Computed values

Calculations on V₂Pt₂Se₅Te₃ [P3m1] (in the Ta₂Pt₂Se₅Te₃ lattice) with optB88-vdW yield a spin polarization P close to the Fermi level of 65.08 % and a maximum atom-resolved spin moment of 1.555 Bohr magnetons.

Calculations on SnO2 [Pbca] with SevenNet-0 (machine-learned potential) yield a volume of 13 Å3/atom. Experiment gives SnO2 (P42/mnm) a volume of 11.91 Å³/atom (diffraction).

Calculations on RbKH2I4 [I4] with MACE-MPA-0 (machine-learned potential) yield a formation energy from the elements of -0.9 eV atom⁻¹.

With vdW-DF-C09, we obtain for MgHg₂ZnTe₄ [I-4] a directionally averaged hole effective mass (harmonic mean) of 0.153 m₀, a modulus of rigidity (Hill average) of 13.39 GPa, a Hill-averaged Young's modulus of 36.83 GPa, a C11 of 59.73 GPa and a C12 of 46.08 GPa.

Calculations on Ag₆Pd [R-3] with EAM (force field) yield a modulus of rigidity (Hill average) of 33.41 GPa, a Hill-averaged Young's modulus of 90.71 GPa, a C11 of 163.8 GPa, a C12 of 83.57 GPa, a C13 of 71.56 GPa and a C33 of 173.5 GPa.

Calculations on Ce₂PdIn₈ [P4/mmm] (under uniaxial strain of +1.5% in the [100] direction) with PET-OMat-S (machine-learned potential) yield a volume of 25 Å3/atom.

Calculations on Sn3Mo2SSe9 [P3m1] with TM yield an electronic DOS in a window of about ±0.4 eV centered on the Fermi energy of 0.357 states/eV per atom.

Calculations on MoFeGa [Imm2] (up-up-down spin configuration) with WC yield a calculated band gap of 0.0 eV.

With r²SCAN0, we obtain for Rb2SiH6 [Fm-3m] (-3% biaxial strain in the (111) plane) a volume of 14 Å3/atom.

Calculations on In₂Al₆Sb₅As₃ [P3m1] (biaxially strained by -1.5% in the (0001) plane, cell otherwise fixed) with GGA-PBEsol yield a strain energy Es of 5.484 meV/atom and a mean in-plane normal stress in the tension-positive convention of -2.133 GPa.

Calculations on AlSe [Fm-3m] (on the lattice of InSe) with HSE06 hybrid DFT yield a calculated band gap of 0.0 eV.

With MACE-MPA-0 (machine-learned potential), we obtain for MnCr6Al5 [Cmmm] a volume of 14 Å3/atom.

Calculations on CdI₃ [C2] with HSE06 hybrid DFT yield a calculated band gap of 2.7 eV.

With DFT-LDA, we obtain for 27H-silicon carbide [P3m1] a calculated lowest direct bandgap of 3.021 eV. When SiC (3C, F-43m) is measured, the smallest direct gap is 6.0 eV (298 K).

Calculations on Sr5Ag [P4/mmm] (-1% biaxial strain in the (100) plane) with r2SCAN meta-GGA yield a c-axis lattice parameter of 16.52 Å, a D_calc of 3.303 g/cm3, an average nearest-neighbour interatomic distance of 3.734 Å, a shortest Sr–neighbor distance in the first coordination shell of 3.418 Å, a longest Sr bond length in the first coordination shell of 4.324 Å and a relative change in the (100) interplanar spacing of 0.348 %.

With B3PW91, we obtain for CaInAlSe₄ [I-4] (+2% (100) biaxial strain) a calculated band gap of 3.5 eV.

With r2SCAN meta-GGA, we obtain for ScAu₂O₄ [I4₁/a] a D_calc of 10.03 g/cm3, an average nearest-neighbour interatomic distance of 2.104 Å, a cell length a of 5.820 Å, a c-axis lattice parameter of 9.831 Å and a ⟨dNN⟩ (Au site, 4-fold coordination) of 2.093 Å.

With r2SCAN meta-GGA, we obtain for CrPt₆Au [P4/mmm] (alternating spin-up and spin-down (001) planes) a volume of 15 Å3/atom.

Calculations on Cu3Au-type Pd₃Sn (-2% (001) biaxial strain) with TM yield a strain energy Es of 10.85 meV/atom and a mean in-plane normal stress in the tension-positive convention of -5.049 GPa.

With GGA-PBEsol, we obtain for LiLuPtGe [F-43m] (remark: doubtful) an average electronic part of the relative permittivity of 23.56 and a long-wavelength index of refraction (isotropic average) of 4.854.

Calculations on Pt₂Pb₅ [R-3m] (in the Pt₂Sn₅ lattice) with HISS+SOC yield a calculated band gap of 0.0 eV.

Calculations on Cr₂FeN [P6₃/mmc] with TM yield an electronic DOS in a window of about ±0.2 eV centered on the Fermi energy of 0.980 states/eV per atom.

With r2SCAN meta-GGA, we obtain for Ni₉ZnSn₂ [P4/mmm] a C13 of 153.3 GPa, a C33 of 251.4 GPa, a C44 of 115.5 GPa, a maximum atom-resolved spin moment of 0.587 Bohr magnetons, a Poisson's ratio (Voigt–Reuss–Hill average) of 0.305 and a longitudinal sound speed in the polycrystalline material of 5.604 km/s.

With r2SCAN meta-GGA, we obtain for Al7Mn3 [P3m1] a D_calc of 3.854 g/cm3, an average nearest-neighbour interatomic distance of 2.705 Å, a cell length a of 2.825 Å, a c-axis lattice parameter of 22.05 Å and a ⟨dNN⟩ (Al site, 12-fold coordination) of 2.798 Å.